Calculated properties

[PBEsol] Pt3Pd5 (R-3m): cell volume per atom = 14.7 A^3/atom
[HSE06] Cd6TiO8 (Fm-3m): calculated bandgap = 1.43 eV
[r2SCAN] AgMn2InTe4 (I-42m): maximum site-projected spin moment = 4.454 μ_B
[GAM] TiAlO3 (R-3), -0.5% biaxial strain in the (0001) plane: total magnetic moment per atom = 0.20 μB per atom
[HSE06] KAgF2 (P63/mmc): calculated direct gap Eg,dir = 4.065 eV, orientationally averaged effective hole mass (harmonic average) = 5.142 mₑ
[HSE06] CdZn5S4Se2 (P3m1): calculated direct gap Eg,dir = 1.845 eV
[PBEsol] CdZnSi2SbP3 (P1), at 6 gigapascals: cell volume per atom = 20.2 A^3/atom
[PBEsol] TiSiO4 (P63mc): effective mass of electrons = 2.76 mₑ
[r2SCAN] KRbTiF4Cl2 (Cm): formation energy per atom = -3.03 eV/atom
[WC] InGeSbTe3 (P3m1), using the InGeGaTe3 cell parameters: calculated bandgap = 0.00 eV
[SCAN+rVV10] Sn3GeTe4 (Pm-3m) (remark: doubtful: the cell and its end members may not have kept one structure): enthalpy of mixing ΔH_mix from the Fm-3m end members SnTe and GeTe = 18.52 meV/atom
[r2SCAN] In3Al5P6As2 (R3m) (remark: doubtful): Tr(κL)/3 at 300 K = 24.36 W/(m K), phonon thermal conductivity along the c-axis at 300 K = 11.18 W/(m K), isotropic average of the lattice thermal conductivity tensor at 300 K in the absence of isotopic disorder = 24.40 W/(m K)
[rigid-ion Morse (force field)] ZnO (R3m): cell volume per atom = 11.6 A^3/atom; vs measured: ZnO (P63mc): volume = 11.90 Å³/atom (293 K, diffraction)
[r2SCAN+SOC] CaLaPd2As2 (C2/m): average DOS within approximately ±0.4 eV of the Fermi level = 0.325 states/eV per atom
[r2SCAN] ilmenite-type SnTiO3 (R-3): cell volume per atom = 16.1 A^3/atom
[PET-OMat-S (machine-learned potential)] MgZnPb2As4 (I-4), +1.2% uniaxial strain along [100]: ΔE vs. the undeformed cell = 0.440 meV/atom, stress along the uniaxial loading direction (positive for tension) = 0.392 GPa